Calculated properties

When tetragonal ordered Mg₀.₅Hg₀.₅I₂ (space group P4̄m2, No. 115) (+1.5% biaxial strain parallel to (001)) is calculated with PBE+D3(BJ), the unit cell dimension a is 4.420 angstrom, the unit-cell edge length c is 12.35 angstrom, the ρ is 5.040 g/cm3, the mean distance to the closest neighbouring atom is 2.795 angstrom, the shortest I nearest-neighbour distance is 2.752 angstrom and the d_max from I to its first coordination shell is 2.838 angstrom.
We ran LDA on hexagonal CuO (space group P6₃/mmc, No. 194) (+2% biaxial strain parallel to (0001)) (remark: doubtful: it relaxed to a cell whose proportions differ from the given one's by over 8%) and found that its calculated energy gap is 0.00 eV.
Experiment gives GaMn3N (Pm-3m) a volume of 11.85 Å³/atom (diffraction). When tetragonal GaMn₃N (space group P4/mmm, No. 123) is calculated with PBEsol (remark: not the ground state), the atomic volume is 10.5 Å^3/atom.
We ran PBE on PtAu (space group P4/mmm) (+0.5% biaxial strain in the (110) plane) and found that its atomic volume is 16.8 Å^3/atom.
When monoclinic WSnO₅ (space group Cm, No. 8) is calculated with r2SCAN, the shortest Sn nearest-neighbour distance is 1.911 angstrom and the d_max from Sn to its first coordination shell is 2.155 angstrom.
We ran rSCAN on T′-CuLa₂O₄ (space group I4/mmm, No. 139) (remark: doubtful) and found that its density of states within about 0.2 eV of the Fermi energy is 0.104 states/eV per atom.
When rhombohedral NiCo₂Ru₂ (space group R3m, No. 160) is calculated with LDA, the total magnetic moment per atom is 0.66 μB per atom.
When tetragonal Nb₂KRbO₆ (space group P4/mmm, No. 123) (uniaxial [001] strain of -0.8%) is calculated with r2SCAN, the unit cell dimension a is 5.691 angstrom, the unit-cell edge length c is 3.986 angstrom, the ρ is 5.227 g/cm3, the mean distance to the closest neighbouring atom is 2.168 angstrom, the shortest Rb nearest-neighbour distance is 2.845 angstrom and the d_max from Rb to its first coordination shell is 2.846 angstrom.
We ran r2SCAN on HfTiNb2N4 (space group P2/m) (+1.5% biaxial strain in the (001) plane, other dimensions held) and found that its calculated energy gap is 0.00 eV.
We ran PBE on trigonal Zr₂HfO₆ (space group P3̄m1, No. 164) (pressurized to 2 GPa) and found that its hole effective mass (harmonic mean over directions) is 0.717 mₑ.
When hexagonal Ni₃Ti₃SiGe₂ (space group P6̄2m, No. 189) is calculated with r2SCAN, the density of states at the Fermi energy is 0.632 states/eV per atom.
When orthorhombic CoFeB (space group Fmmm, No. 69) is calculated with PBE, the formation energy per atom is -0.27 eV/atom.
We ran PBE on CuNi3In2 (space group P-6m2) (+1% biaxial strain in the (0001) plane) and found that its density of states within about 0.2 eV of the Fermi energy is 0.476 states/eV per atom.
We ran PBE on PtNi3 (space group P2/m) and found that its atomic volume is 12.4 Å^3/atom.
We ran LDA on Al2BiSe4 (space group P4/nnc) and found that its atomic volume is 25.8 Å^3/atom.
When rhombohedral ordered AlTe₀.₅Se₀.₅ (space group R3m, No. 160) is calculated with PBE0, the calculated minimum direct band gap is 2.719 eV.
We ran r2SCAN on CaAl2Si2-type Cd₂BaAs₂ and found that its Voigt–Reuss–Hill shear modulus is 29.80 GPa, its Hill Young's modulus EH is 74.65 GPa, its elastic stiffness c11 is 96.84 GPa, its elastic stiffness c12 is 29.09 GPa and its elastic stiffness c13 is 28.49 GPa.
When PbGe4SiN8 (space group C2/m) is calculated with PBE, the ρ is 6.957 g/cm3, the mean distance to the closest neighbouring atom is 1.957 angstrom, the unit cell dimension a is 10.33 angstrom, the b-axis length is 5.936 angstrom, the unit-cell edge length c is 6.047 angstrom and the lattice angle β of the conventional cell is 124.8 degrees.
When V5B2Si (space group I4/mcm) (+3% uniaxial strain along [110]) is calculated with r2SCAN, the density of states within about 0.4 eV of the Fermi energy is 0.444 states/eV per atom, the energy difference ΔE with respect to the unstrained lattice is 12.51 meV atom⁻¹ and the σ_uniaxial (tensile > 0) is 11.83 GPa.
We ran optB86b-vdW on hexagonal ZrN (space group P6₃/mmc, No. 194) (P3̄m1 before relaxation) and found that its density of states within about 0.2 eV of the Fermi energy is 0.273 states/eV per atom and its total energy with respect to the NaCl-type structure is 47.51 meV atom⁻¹.
We ran SCAN on tetragonal GaAl₂As₃ (space group I4̄m2, No. 119) and found that its calculated energy gap is 1.62 eV.
When tetragonal Ta₇ZrC₈ (space group I4/mmm, No. 139) is calculated with MACE-MPA-0 (machine-learned potential) (remark: without LO-TO splitting), the ω_max(Γ) is 652 1/cm.
When cubic Zn₃Hf (space group Pm3̄m, No. 221) is calculated with PBEsol, the elastic stiffness c44 is 81.95 GPa, the VRH Poisson's ratio is 0.314, the polycrystalline longitudinal sound velocity is 4.274 km s⁻¹, the polycrystalline transverse sound velocity is 2.225 km s⁻¹ and the Debye temperature from elastic constants is 296.1 K.
We ran PBE on anatase-type ZrO₂ (keeping the SnO₂ lattice) and found that its lowest ω_opt(Γ) (< 0 if imaginary) is 133.7 1/cm.